Simulation summary

Compound & Space group & System & lab value & Method & Remark & Result \\
\hline
SrMg2F6 & P-31m & (11-20) surface, 10.5 Å film & - & DFT-HSE06 & - & calculated energy gap 8.19 eV \\
La3FeC3 & Cmcm, No. 63 & (110) slab, 13.4 Å film & - & DFT-r2SCAN & - & magnetic moment per atom 0.18 μ_B/atom \\
Y2Cu6Al & P-3m1, No. 164 & (11-20) slab, 10.7 Å film & - & DFT-r2SCAN & - & calculated energy gap 0.00 eV \\
Pt4S2Se3Te3 & Pm & neutral Pt vacancy (site 2 of 4), 24-atom cell, from the pure elements & - & PET-MAD-S 1.6 (machine-learned potential) & doubtful: it relaxed to a cell whose proportions differ from the given one's by over 8% & formation enthalpy 3.04 eV \\
HfTiRh6 & P4/mmm, No. 123 & neutral Rh_Ti defect, 32-atom cell, from the pure elements & - & DFT-HSE06 & doubtful: it includes the strain energy of another functional's geometry & formation enthalpy 3.47 eV \\
TiCu3 & Pmmn, No. 59 & (100) slab, 8.5 Å film & - & DFT-HSE06 & doubtful: it includes the strain energy of another functional's geometry & surface formation energy 1.83 J m⁻² \\
RbAg3Br6 & P1, No. 1 & - & - & DFT (LDA) & doubtful: it includes the strain energy of another functional's geometry & formation enthalpy -0.76 eV/atom \\
La2Pd2Sn & P4/mbm, No. 127 & (101) slab, 12.2 Å film & - & DFT-HSE06 & - & electron work function 2.88 eV \\
Ti2ZnN & P63/mmc, No. 194 & W_Ti defect, 1 in 16 & - & DFT-r2SCAN & - & near-Fermi-level density of states (DOS, window half-width ≈ 0.4 eV) 0.490 states/eV per atom \\
Pd5AuIn2 & I4/mmm, No. 139 & neutral In_Pd defect (next to 4 In and 8 Pd), 32-atom cell & - & DFT-HSE06 & doubtful & near-Fermi-level density of states (DOS, window half-width ≈ 0.4 eV) 0.184 states/eV per atom \\
BaAuSn3 & I4mm, No. 107 & - & - & HSE12+SOC & - & near-Fermi-level density of states (DOS, window half-width ≈ 0.2 eV) 0.187 states/eV per atom \\
K2LiGaAs2 & Cmce, No. 64 & (110) slab, 9.6 Å film & - & DFT-HSE06 & - & average nearest-neighbour interatomic distance 2.740 angstrom; separation of the film's two opposite outermost atomic planes 8.248 angstrom; closest atom–atom distance 2.328 angstrom \\
Fe4Si5Ge3 & C2, No. 5 & - & - & AM05 & doubtful: it includes the strain energy of another functional's geometry & mixing enthalpy with respect to P42/mnm FeGe2 and P42/mnm FeSi2 17.31 meV atom⁻¹ \\
CrIrGa2 & Fm-3m, No. 225 & (110) slab, 4.3 Å film & - & PBEsol+SOC & - & magnetic moment per atom 0.98 μ_B/atom \\
In3Al3As4Sb2 & Cm, No. 8 & neutral V_Sb defect (next to 4 Al), 36-atom cell & - & DFT-HSE06 & - & calculated largest energy gap near the Fermi level 0.630 eV; calculated energy separation between the highest filled and lowest empty states 0.000 eV \\
YTaN2 & R-3m, No. 166 & - & - & PET-OMat-S (machine-learned potential) & - & min. optical phonon freq. at Γ (imag. as negative) 118.4 1/cm \\
FePd2Ni5 & I4/mmm & neutral Pd vacancy, 32-atom cell, from the pure elements & - & DFT-HSE06 & doubtful: it includes the strain energy of another functional's geometry & formation enthalpy 0.69 eV \\
NaCrF6 & Fm-3m, No. 225 & Sr_Na defect, 1 in 4 & - & DFT (LDA) & doubtful: the average over energy may be far from the value at the Fermi level itself, and can even change the other way & near-Fermi-level density of states (DOS, window half-width ≈ 0.4 eV) 0.514 states/eV per atom \\
Cu6Ru6Nb3Ir & P3m1, No. 156 & - & - & OFR2 & - & near-Fermi-level density of states (DOS, window half-width ≈ 0.4 eV) 0.682 states/eV per atom \\
Hf3Sb & P1, No. 1 & As_Sb defect, 1 in 8 & - & DFT-r2SCAN & - & near-Fermi-level density of states (DOS, window half-width ≈ 0.4 eV) 0.609 states/eV per atom \\
6R-calcium disilicide & - & - & band gap = 0 eV (6-layer polytype, metallic, no gap) & DFT-HSE06 & - & calculated energy gap 0.00 eV \\
In4GaAl2As7 & P1, No. 1 & neutral V_As defect (site 3 of 7), 28-atom cell, from the pure elements & - & mBEEF & doubtful: it includes the strain energy of another functional's geometry & formation enthalpy 3.86 eV \\
Pt2Bi3Te & P-3 & Se substituting for Te, 1 in 6 & - & DFT-HSE06 & - & substitution energy E_sub 0.16 eV \\
La3Au2Ag3 & P-62m, No. 189 & (10-10) slab, 6.4 Å film & - & DFT-r2SCAN & - & surface formation energy 1.11 J m⁻² \\
RbKPdC2 & P3m1, No. 156 & Si_C defect (site 2 of 2), 1 in 12 & - & DFT-HSE06 & - & calculated largest energy gap near the Fermi level 1.774 eV; calculated energy separation between the highest filled and lowest empty states 1.774 eV \\
NbPdGe & P-62m, No. 189 & neutral Nb_Ge defect (next to 3 Nb and 6 Pd), 27-atom cell, from the pure elements & - & DFT-PBEsol & - & formation enthalpy 2.53 eV \\
Sc4SnC2Se & P-6m2, No. 187 & (11-20) slab, 3.4 Å film & - & PET-MAD-S 1.6 (machine-learned potential) & - & surface formation energy 1.20 J m⁻² \\
CsSnFBr2 & P21/m & (010) surface, 13.1 Å film & - & DFT-HSE06 & doubtful: the cells may differ in a second way, such as a distortion that only some of them made, so their differences needn't come from the stated change & calculated minimum direct band gap 3.968 eV \\
Ta4Nb2C5 & C2/m, No. 12 & - & - & PET-OMat-S (machine-learned potential) & - & cell volume per atom 12.2 Å³ per atom \\
BaSb2B2O7 & R32, No. 155 & Hf_Sb defect, 1 in 8 & - & DFT-HSE06 & doubtful & calculated largest energy gap near the Fermi level 3.173 eV; cell spin magnetic moment 0.500 Bohr magnetons; maximum site-projected spin moment 0.036 Bohr magnetons \\
K2VBr6 & - & (111)-oriented film, about 12 Å thick (on the ordered crystal's own axes), with Cs for the outermost K & - & DFT-PBEsol & - & average nearest-neighbour interatomic distance 2.710 angstrom; height difference Δz between the highest and lowest atoms 8.851 angstrom; nearest-neighbour separation between a substitutional atom and the host film 3.594 angstrom \\
Sr2SnO4 & Cmce & Ta substituting for Sn, 1 in 4 & - & r2SCAN+D3(BJ)-ATM & doubtful: it includes the strain energy of another functional's geometry & substitution energy E_sub -2.46 eV \\